[mBEEF] HfCoSi in Pnma, #62, +3.6% [001]/[100] shear strain: density of states within about 0.4 eV of the Fermi level = 0.647 states/eV per atom
[r2SCAN+rVV10] TaTiPtSe6 in Cm, #8: shortest distance from Ti to its first shell of neighbours = 2.527 Å, longest distance from Ti to its first shell of neighbours = 2.629 Å
[PBEsol] MoIr3 in P63/mmc, #194: volume = 14.2 Å³/atom; vs experiment: volume = 14.29 Å³/atom (diffraction)
[r2SCAN] Sn2SeTe, atomically thin sheet, biaxial in-plane strain ε = -1%: calculated band gap = 0.97 eV
[LDA] BaIrPtO6 in P312, #149, (0001)-plane biaxial strain: -0.5% (remark: doubtful): volume = 14.5 Å³/atom
[PBEsol+SOC] LuCo in Pm-3m, #221: net moment = 0.14 μB/atom
[rev-vdW-DF2] Sn2S3Se in P-1, #2, -3.6% biaxial strain in (001), no Poisson relaxation (remark: doubtful: the gap is so narrow that the bands may be inverted): hole mass (harmonic mean over directions) = 0.593 m_e
[r2SCAN] FeCo2Pt4Ni in P2/m, #10, (100)-plane biaxial strain: -1%: density of states within about 0.2 eV of the Fermi level = 0.761 states/eV per atom, spin polarisation near the Fermi level = -60.29 %, largest spin moment on one atom = 3.224 μB
[HSE06+D3(BJ)] C4H11NO2Te in Pmn21, #31, P = 1.5 GPa: calculated band gap = 3.90 eV
[SevenNet-l3i5 (machine-learned potential)] YCr4Cu3O12 in Im-3: lowest optical phonon at the zone centre (negative if imaginary) = 100.2 cm⁻¹
[MACE-MPA-0 (machine-learned potential)] NaHg2GaO4 in I-42m, #121: volume = 16.1 Å³/atom
[GW (G0W0 from HSE06)] NaLiV2Se3S in C2/m, #12: calculated band gap = 0.91 eV
[revM06] HfTe2I2 in P-1, #2: calculated band gap = 3.02 eV
[B3LYP] RbMgCrCl6 in P312, #149, opposite spins on successive (10-10) layers: largest spin moment on one atom = 2.914 μB
[HSE06+D3(BJ)] C6H13ClN2 in Cmc21, at 3 GPa: calculated band gap = 6.32 eV
[HSE06] CsRbCdNiF6 in F-43m, spins ferromagnetic: net moment = 0.20 μB/atom
[LDA] Co4Fe3Ni in P-4m2, #115 (remark: doubtful): density of states within about 0.2 eV of the Fermi level = 1.563 states/eV per atom, spin polarisation near the Fermi level = 11.95 %, largest spin moment on one atom = 1.827 μB, magnetocrystalline anisotropy (positive for an easy axis) = -0.014 meV/atom, magnetocrystalline anisotropy per volume (positive for an easy axis) = -0.228 MJ/m³, orbital moment of the most magnetic element = 0.050 μB
[v2-sregTM] MnCo2Pd4Pt in Fmm2: density of states within about 0.2 eV of the Fermi level = 0.698 states/eV per atom, spin polarisation near the Fermi level = -57.53 %, largest spin moment on one atom = 3.875 μB
[SCAN+rVV10] ZnGa2S2TeSe in P1, #1: calculated smallest direct gap = 1.853 eV
[LDA] In3GaN4 in P3m1: energy of formation = -0.30 eV/atom
[BEEF-vdW] Mo3VSe3Te5 in P3m1, #156: density of states within about 0.4 eV of the Fermi level = 0.167 states/eV per atom, spin polarisation near the Fermi level = -23.42 %, largest spin moment on one atom = 0.904 μB
[r2SCAN-L] Cd3In in Pm-3m, #221, (001)-plane biaxial strain: +1.6%: density of states within about 0.2 eV of the Fermi level = 0.371 states/eV per atom, mean Fermi velocity = 13.33 10⁵ m/s, mean in-plane stress, positive in tension = 1.202 GPa
[optPBE-vdW] Ba2InBi5 in I4mm, #107, -3.6% axial strain in the [110] direction: density of states within about 0.2 eV of the Fermi level = 0.583 states/eV per atom
[EAM (force field)] Au3Cu7 in C2/m, #12, +1.2% axial strain in the [100] direction: volume = 13.2 Å³/atom